DFT results

## BiNbO4 (space group P-1), Cu substituting for Bi (7-fold site), 1 in 4
r²SCAN+rVV10 results
calculated gap between filled and empty levels: 1.082 eV

## CaAu8Al4 (space group C2/m), Ge_Al center, 1 in every 8 substituted
DFT (r2SCAN) results
density of states within about 0.4 eV of the Fermi level: 0.300 states/eV per atom

## cobalt cyanamide (space group P63/mmc), neutral N_C center, 32-atom supercell
DFT (r2SCAN) results
density of states within about 0.4 eV of the Fermi level: 0.318 states/eV per atom

## GdScSb (space group P4/nmm)
MACE-MPA-0 (machine-learned potential) results
shear modulus (Hill average): 32.44 GPa
Young's modulus (Hill average): 84.13 GPa
elastic constant C11: 105.5 GPa
elastic constant C12: 60.05 GPa
elastic constant C13: 41.08 GPa
elastic constant C33: 124.6 GPa

## Sc2Pd3Al (10-10) (space group P-3m1), 7.8 Å thin film
hybrid DFT (HSE06) results
work function: 3.77 eV

## ZrWS3Se (space group Pm)
rev-vdW-DF2 results
calculated band gap: 0.00 eV

## TaNiSi (space group Pnma)
hybrid DFT (HSE06) results
density of states within about 0.4 eV of the Fermi level: 0.393 states/eV per atom

## MoCu3RuNi3 (space group Pmm2)
PET-OMat-S (machine-learned potential) results
shear modulus (Hill average): 60.88 GPa
Young's modulus (Hill average): 164.7 GPa
highest zone-centre vibration of the computed cell: 285.7 cm⁻¹
energy of mixing from MoRu4Ni3 and MoCu4Ni3 in the Pmm2 structure: 71.27 meV/atom
Poisson's ratio (Hill average): 0.352
longitudinal speed of sound in a polycrystal: 5.292 km/s

## Ca2LaNbO6 (space group Pc), P substituting for O (site 6 of 6), 1 in 24
r²SCAN+rVV10 results
net spin moment of the cell: 1 μB
largest spin moment on one atom: 0.454 μB

## Sr2Ir2InSi (space group P4mm)
DFT (r2SCAN) results
lattice constant a: 4.348 Å
lattice constant c: 7.731 Å

## KLuO2 (11-20) (space group P63/mmc), 6.7 Å thin film
DFT (r2SCAN) results
ionization energy: 3.30 eV

## ScZr4Ru5 (space group P4/mmm), (110) surface, 9.1 Å film
DFT (r2SCAN) results
surface energy: 2.37 J/m²

## InGa4As4Sb (space group Imm2)
DFT (PBEsol) results
elastic Debye temperature: 289.2 K

## CsRbK2PdPtTe4 (space group P1)
hybrid DFT (HSE06) results
hole mass (harmonic mean over directions): 0.543 m_e
energy of mixing from CsRbK2Pt2Te4 and CsRbK2Pd2Te4 in the C2 structure: 1.775 meV/atom

## Mg3IrCu (space group Cmcm), (100) surface, 4.4 Å film
DFT (r2SCAN) results
remark: doubtful
density of states within about 0.2 eV of the Fermi level: 0.568 states/eV per atom

## Mg2ScZn (110) (space group P4mm), 4.4 Å thin film
DFT (r2SCAN) results
density of states within about 0.2 eV of the Fermi level: 0.714 states/eV per atom

## Ta5VC3 (space group P3m1), neutral Vac_Ta center (site 2 of 5), 36-atom host supercell, chemical potentials taken from the elemental phases
DFT (r2SCAN) results
formation energy: 5.25 eV

## Ba6IrPt2 (space group R-3), Y_Ba center, 1 in every 24 substituted
DFT (PBEsol) results
density of states within about 0.4 eV of the Fermi level: 0.660 states/eV per atom

## RbMgIrCl6 (space group P312), neutral F_i center, 27-atom supercell
hybrid DFT (HSE06) results
net spin moment of the cell: 1 μB

## Fe3Al2B2 (space group Cmmm), (110) surface, 11.4 Å film
hybrid DFT (HSE06) results
remark: doubtful
work function: 4.51 eV

## CuGaSiO4 (space group I212121), neutral V_Cu center, 28-atom host supercell, chemical potentials taken from the elemental phases
DFT (r2SCAN) results
formation energy: -0.47 eV

## Ti2Nb, (001) film, about 13 Å thick, with Zr for the outermost Ti
DFT (LDA) results
work function: 3.58 eV

## Sr3Pt4Al4 (space group I-42m), Zn_Al center, 1 in every 12 substituted
hybrid DFT (HSE06) results
density of states within about 0.4 eV of the Fermi level: 0.360 states/eV per atom

## YAg2In, slab cut parallel to the (110) plane, t ≈ 10 Å, outermost Ag atoms replaced with Au
HSEsol results
work function: 3.76 eV

## TeSe2 (space group C2), 2D form, 5L
rVV10 results
electron affinity: 4.45 eV

## cubic trihafnium tetranitride (space group I-43d), Sb_Hf center, 1 in every 12 substituted
DFT (r2SCAN) results
calculated widest gap near the Fermi level: 0.430 eV
calculated gap between filled and empty levels: 0.000 eV
measured: undoped Hf3N4 (I-43d): band gap = 2.05 eV (soft X-ray absorption and emission spectroscopy)

## Y2IrIn (space group P4/mmm)
SevenNet-0 (machine-learned potential) results
remark: doubtful: it relaxed to a cell whose proportions differ from the given one's by over 8%
elastic constant C44: 21.97 GPa
Poisson's ratio (Hill average): 0.333
longitudinal speed of sound in a polycrystal: 3.150 km/s
transverse speed of sound in a polycrystal: 1.576 km/s
elastic Debye temperature: 182.0 K

## Ba2AlNbO6 (space group P4/mmm), neutral Ba vacancy, 30-atom cell
HSEsol results
remark: doubtful: the moment doesn't fit the electron count, so bands are partly filled on this k-mesh
calculated widest gap near the Fermi level: 0.631 eV
calculated gap between filled and empty levels: 0.000 eV
net spin moment of the cell: 1 μB
largest spin moment on one atom: 0.360 μB

## Cu4CoSnSiS7 (space group P1)
PET-OMat-S+D3(BJ) (machine-learned potential) results
remark: not the ground state
formation energy: -0.45 eV per atom

## Al3B2As5 (space group I-4m2), neutral V_Al center (site 1 of 2), 50-atom host supercell, chemical potentials taken from the elemental phases
DFT (PBEsol) results
remark: doubtful
formation energy: 1.97 eV

## Ba6PtS5 (space group C2/m)
r²SCAN+rVV10 results
calculated smallest direct gap: 2.916 eV

## UGeTe (space group I4/mmm)
DFT (PBEsol) results
lattice constant a: 4.069 Å
lattice constant c: 16.89 Å
measured: a = 4.106 Å (tetragonal)